{"formula": "face-centered cubic palladium", "case": "under uniaxial strain of +0.8% in the [111] direction", "xc": "GFN1-xTB (tight binding)", "mean atomic volume [Å3/atom]": 15.8, "expt.": "unstrained Pd (Fm-3m): volume 14.75 Å³/atom (diffraction)"}